Crystal & Space group & Case & Method & Remark & Result & measured \\
\hline
C15 ZrZn2 & Fd-3m & -2% uniaxial strain along [001] & DFT (r2SCAN) & - & average volume per atom 16.3 Å^3/atom & unstrained ZrZn2 (Fd-3m): volume = 16.86 Å³/atom (diffraction) \\
rock-salt BaS & Fm$\bar{3}$m, #225 & - & DFT-PBEsol & - & Hill shear modulus 26.00 GPa; Young's modulus (Voigt–Reuss–Hill average) 65.78 GPa; elastic stiffness constant C$_{11}$ 104.6 GPa; elastic stiffness constant C$_{12}$ 17.66 GPa; elastic stiffness constant C$_{44}$ 18.18 GPa & - \\
W$_2$Mo & I4/mmm, #139 & - & DFT-PBEsol & - & DOS near E$_F$ (about ±0.2 eV) 0.514 states/eV per atom; mean carrier speed at the Fermi energy 7.351 10⁵ m/s; polarization-averaged intraband plasma energy 7.863 eV; ħω_p,ab 7.879 eV; intraband plasma frequency ω$_p$ (E ∥ c) 7.831 eV; orientationally averaged ρλ figure of merit 7.376 10⁻¹⁶ Ω m² & - \\
ordered Ga$_{0.5}$Al$_{0.5}$N & R$\bar{3}$m, #166 & +1.6% uniaxial strain parallel to [0001] & DFT-PBEsol & - & Hill shear modulus 170.9 GPa; Young's modulus (Voigt–Reuss–Hill average) 412.9 GPa; elastic stiffness constant C$_{11}$ 537.1 GPa; elastic stiffness constant C$_{12}$ 119.6 GPa; elastic stiffness constant C$_{13}$ 58.55 GPa & - \\
HfNiGe & F$\bar{4}$3m, #216 & - & PET-OMat-S (machine-learned potential) & doubtful & directionally averaged lattice thermal conductivity κ$_L$ at room temperature 17.48 W/m-K; average κ$_L$ at room temperature (isotopically pure) 18.25 W/m-K & - \\
VGeSi & I4mm, #107 & - & PET-OMAD-S (machine-learned potential) & - & elastic stiffness constant C$_{44}$ 154.9 GPa; VRH Poisson's ratio 0.208; longitudinal sound speed in the polycrystalline material 7.035 km/s; aggregate shear-wave velocity V$_S$ 4.273 km/s; Debye temperature derived from elastic moduli 592.5 K & - \\
L12 ScAl3 & Pm-3m & - & DFT-PBEsol & - & a 4.072 angstrom; mass per unit volume 3.097 g cm⁻³; ⟨d$_{NN}$⟩ 2.879 angstrom & a = 4.1 Å (Cu3Au type), density = 3.032 g/cm³ (X-ray density) \\
Li$_2$AuSn & F$\bar{4}$3m, #216 & at p = 16 GPa & DFT-PBEsol & - & bulk modulus B 139 GPa & - \\
fcc Pd & - & +3.38% shear, axes [110] and [001] & DFT-PBEsol & - & DOS near E$_F$ (about ±0.2 eV) 2.083 states/eV per atom; mean carrier speed at the Fermi energy 3.003 10⁵ m/s; polarization-averaged intraband plasma energy 7.531 eV; orientationally averaged ρλ figure of merit 4.071 10⁻¹⁶ Ω m²; E$_{strain}$ 3.762 meV/atom; σ$_{shear}$ 2.569 GPa & unstrained Pd (Fm-3m): plasma energy = 5.67 eV (from infrared Drude fit, optical) \\
In & Cmce, #64 & - & DFT (LDA) & - & DOS near E$_F$ (about ±0.2 eV) 0.251 states/eV per atom; mean carrier speed at the Fermi energy 6.998 10⁵ m/s & - \\
PtGeO$_2$ & R$\bar{3}$m, #166 & - & PET-OMat-S (machine-learned potential) & - & elastic stiffness constant C$_{44}$ 42.01 GPa; VRH Poisson's ratio 0.362; longitudinal sound speed in the polycrystalline material 4.494 km/s; aggregate shear-wave velocity V$_S$ 2.090 km/s; Debye temperature derived from elastic moduli 300.4 K & - \\
Ca2Sb & I4/mmm & - & PET-OMAD-S (machine-learned potential) & - & elastic stiffness constant C$_{44}$ 23.36 GPa; VRH Poisson's ratio 0.201; longitudinal sound speed in the polycrystalline material 4.409 km/s; aggregate shear-wave velocity V$_S$ 2.696 km/s; Debye temperature derived from elastic moduli 283.9 K & - \\